We ran r2SCAN on CrAs4 (chromium arsenide) (C2/c) and found that its largest magnetic moment from the spin density integrated over an atomic sphere is 2.58 μ_B.

When NaVO2 (sodium vanadium oxide) (C2/m) is calculated with r2SCAN+U, the largest magnetic moment from the spin density integrated over an atomic sphere is 1.52 μ_B. Measurements on it find an ordered moment of 0.98 μB (powder, for V).

We ran r2SCAN on the Hf-Fe-Al compound HfFeAl4 (Pmma) and found that its largest magnetic moment from the spin density integrated over an atomic sphere is 0.86 μ_B.

We ran r2SCAN on Zr4FePd (P4/mcc) and found that its largest magnetic moment from the spin density integrated over an atomic sphere is 2.06 μ_B.

We ran r2SCAN+U on Ca2HfWO6 (P21/c) and found that its largest magnetic moment from the spin density integrated over an atomic sphere is 0.92 μ_B and its energy by which the best altermagnetic configuration is favored over the best non-altermagnetic one is -7.1 meV per magnetic atom.

When Cd2FeIrO6 (P21/c) is calculated with r2SCAN+U, the largest magnetic moment from the spin density integrated over an atomic sphere is 3.94 μ_B and the energy by which the best altermagnetic configuration is favored over the best non-altermagnetic one is -13 meV per magnetic atom.

We ran r2SCAN on Hf3V2Ge3 (hafnium vanadium germanide) (P6_3/mcm) and found that its largest magnetic moment from the spin density integrated over an atomic sphere is 1.36 μ_B, its splitting between spin-up and spin-down bands averaged over the top 1 eV of filled states is 0.047 eV, its avg. spin splitting (CBM to CBM + 1 eV) is 0.035 eV, its highest degree of spin polarisation of an electric current is 0.0 % and its energy by which the best altermagnetic configuration is favored over the best non-altermagnetic one is 41 meV per magnetic atom.

We ran r2SCAN on the Sc-Ti-Pt compound ScTi4Pt5 (P4/mmm) and found that its largest magnetic moment from the spin density integrated over an atomic sphere is 0.61 μ_B.